Computed values

Q: What does DFT (PBE) give for Co3PdB2 (Fmm2) (spin-paired calculation) (remark: doubtful: it includes the strain energy of another functional's geometry)?
A: The energy relative to the ferromagnetic start is 59.87 meV per Co atom.

Q: What does DFT-LDA give for Cs2Cu2Cl3Br3 (Cm)?
A: The magnetic moment is 0.00 μB per atom.

Q: What does hybrid DFT (HSE06) give for PbHgS2 (P-4m2)?
A: The computed smallest direct gap is 1.678 eV.

Task: estimate the DFT-LDA result for Ti4TaNb2Al9 (Pmmm) (+3% biaxial strain in the (010) plane).
Answer: lattice constant a 5.720 Å, lattice constant b 5.470 Å, lattice constant c 8.319 Å, density 5.111 g/cm³, mean distance to the nearest neighbour 2.729 Å and shortest distance from Ti to its first shell of neighbours 2.735 Å

Task: estimate the HSE03 result for Sr2RuTaO6 (P4/mmm) ((001)-plane biaxial strain: +1.6%).
Answer: largest spin moment on one atom 0.819 μB

Measurements on unstrained ScCuO2 (3-layer polytype, R-3m) find an optical gap of 3.88 eV (powder, UV-vis absorption spectra).
Task: estimate the HSE06+D3(BJ)-ATM result for rhombohedral ScCuO2 (+2.25% shear, axes [11-20] and [1-100]).
Answer: computed band gap 3.54 eV

Task: estimate the PET-OMAD-S (machine-learned potential) result for LaAl2N3 (P-3m1).
Answer: shear modulus (Hill average) 60.92 GPa, Young's modulus (Hill average) 163.9 GPa, elastic constant C11 222.5 GPa, elastic constant C12 138.4 GPa, elastic constant C13 124.7 GPa and elastic constant C33 414.2 GPa

Task: estimate the MACE-MPA-0+D3(BJ) (machine-learned potential) result for B2NAs (P-4m2) ((110)-plane biaxial strain: +1%) (remark: doubtful: it relaxed to a cell whose proportions differ from the given one's by over 8%).
Answer: energy relative to the unstrained cell 2.335 meV/atom and mean in-plane stress, positive in tension 3.944 GPa

Q: What does r²SCAN+D3(BJ) give for a nanosheet of In3GaSe4 (remark: doubtful)?
A: The ionization energy is 6.25 eV.

Measurements on Li2MgMn3O8 (cation-ordered cubic spinel, P4332) find an ordered moment of 3 μB (powder, for Mn, 1.8 K, SQUID magnetisation isotherm up to 7 T).
Task: estimate the DFT (PBE) result for Li2MgMn3O8 (R-3m).
Answer: largest spin moment on one atom 2.797 μB

Q: What does DFT (PBEsol) give for In2AlP2Sb (Imm2) (remark: doubtful: the gap is so narrow that the bands may be inverted)?
A: The hole mass (harmonic mean over directions) is 0.086 m_e.

Q: What does PET-OMat-S (machine-learned potential) give for AgCo (P-6m2) (remark: without LO-TO splitting)?
A: The highest zone-center phonon is 212 cm⁻¹.

Q: What does PBE+D3(BJ) give for InAuBr2 (P3m1) (in the AgAuBr2 lattice)?
A: The mean distance to the nearest neighbour is 2.813 Å and the mean distance from the In site to its 7 nearest neighbours is 3.169 Å.

Task: estimate the DFT-LDA result for Co2NiGaN (P4/mmm) (remark: doubtful: it includes the strain energy of another functional's geometry).
Answer: formation energy -0.31 eV per atom

When unstrained TaN (P-62m) is measured, the volume is 11.34 Å³/atom (diffraction).
Task: estimate the revTPSS result for TaN (P-62m) ((0001)-plane biaxial strain: -1%).
Answer: volume 11.2 Å³ per atom

Q: What does LDA (VWN) give for TiAgCoAl (Pmmm) (in the TiRhCoAl lattice)?
A: The magnetic moment is 0.00 μB per atom.